Computed values

## rhombohedral Si5Ge3Sn2 [#160]
DFT (PBEsol) results
formation energy: 0.1 eV per atom

## wurtzite InN [P63mc], -4.5% biaxial strain in the (10-10) plane
r2SCAN meta-GGA results
volume: 15 Å³ per atom
measured: unstrained InN (P63mc): volume = 15.39 Å³/atom (diffraction)

## NaBeSb [P-6m2]
DFT-LDA results
lowest optical phonon at the zone centre (negative if imaginary): 111.6 cm⁻¹

## orthorhombic Mo2CoB2 [#71], (001) plane strained biaxially by +1%, remaining dimensions unchanged
r2SCAN meta-GGA results
calculated band gap: 0.0 eV

## tetragonal barium tungstate
HSE06 hybrid DFT results
volume: 17 Å³ per atom

## LaRhNiZn [R3m]
DFT (PBEsol) results
density of states within about 0.2 eV of the Fermi level: 0.594 states/eV per atom
mean Fermi velocity: 4.267 10⁵ m/s
shear modulus (Hill average): 31.79 GPa
Young's modulus (Hill average): 83.24 GPa
elastic constant C11: 136.0 GPa
elastic constant C12: 27.44 GPa

## LaThN2I [P21/m]
LDA (VWN) results
calculated smallest direct gap: 2.380 eV

## orthorhombic LiBiTi2O6 [#25]
HSE06 hybrid DFT results
calculated smallest direct gap: 4.774 eV

## orthorhombic PrNiC2 [#38]
DFT (PBEsol) results
formation energy: -0.3 eV per atom

## TiTa2W3N6 [P3m1]
r2SCAN meta-GGA results
formation energy: -0.8 eV per atom

## tetragonal CrNi2Ag [#123]
HSE06 hybrid DFT results
density of states within about 0.2 eV of the Fermi level: 0.626 states/eV per atom
mean Fermi velocity: 4.180 10⁵ m/s

## orthorhombic ScGa2N3 [#44]
vdW-DF3-opt1 results
calculated band gap: 2.3 eV